DFT results

| formula | space group | system | functional | remark | result | expt. |
|---|---|---|---|---|---|---|
| Sr2Pt2Ga | C2/m, #12 | - | HISS | - | calculated bandgap 0.00 eV | - |
| Zr3TaN | Pm-3m | - | r²SCAN | - | enthalpy of formation -0.76 eV/atom | - |
| delafossite PdCoO2 | R-3m, #166 | - | r²SCAN | - | resistivity ρ at 300 K 4.9 μΩ cm | resistivity 3.1 μΩ cm (delafossite 3R, in the basal plane, 295 K, four-wire transport on focused-ion-beam-patterned crystal) |
| MgZnGeO4 | Imma | - | MACE-MPA-0+D3(BJ) (machine-learned potential) | - | cell volume per atom 10.5 Å³ per atom | - |
| Ta5Fe | P4/mmm | -1.2% biaxial strain in the (100) plane | HSE06 | - | cell volume per atom 16.9 Å³ per atom | - |
| ScAgCuZn | F-43m, #216 | - | HSE06 | - | elastic stiffness constant C44 36.95 GPa; VRH Poisson's ratio 0.382; polycrystalline P-wave velocity 4.179 km s⁻¹; aggregate shear-wave velocity VS 1.827 km s⁻¹; Debye temperature derived from elastic moduli 241.4 K | - |
| La2LiCuZn4 | Amm2, #38 | - | HSE06 | - | average DOS within approximately ±0.2 eV of the Fermi level 0.364 states/eV per atom | - |
| Ag3PdCu2Sn2 | Amm2, #38 | - | HISS | - | cell volume per atom 16.9 Å³ per atom | - |
| TaInF6 | Fm-3m, #225 | - | PBEsol | without LO-TO splitting | highest phonon wavenumber at q = 0 (without LO–TO splitting) 678 cm^-1 | - |
| Ga5P2As2Sb | R3m, #160 | -0.5% (10-10) biaxial strain | r²SCAN | without LO-TO splitting | highest phonon wavenumber at q = 0 (without LO–TO splitting) 375 cm^-1 | - |
| Cd6SeS3Te2 | C2, #5 | - | BEEF-vdW | - | effective mass of electrons 0.07 m0 | - |
| 2H delafossite AgAlO2 | - | uniaxial strain ∥ [0001]: +3% | PBEsol+D3(BJ) | - | strain energy per atom 14.04 meV per atom; uniaxial stress (tension positive) 13.65 GPa | - |
| AgPdIn2Bi2 | F222 | - | PBEsol | - | lowest zone-centre optic mode frequency (negative when imaginary) 50.94 cm^-1 | - |
| Cs3RbTl2In2Te4 | Pm, #6 | - | PBEsol | - | enthalpy of formation -0.59 eV/atom | - |
| MoPt2-type VPt2 | - | -1% (001) biaxial strain | r²SCAN | - | longest Pt bond length in the first coordination shell 2.879 Å; εzz (z normal to the (001) plane) 0.956 % | - |
| K3Sc3Se2STe3 | Cm, #8 | uniaxial strain ∥ [100]: -0.8% | r²SCAN | - | unit cell dimension a 7.063 Å; lattice parameter b 12.36 Å; c 8.196 Å; ρ 4.003 g/cm^3; mean nearest-neighbor separation 2.883 Å; shortest Sc nearest-neighbour distance 2.645 Å | - |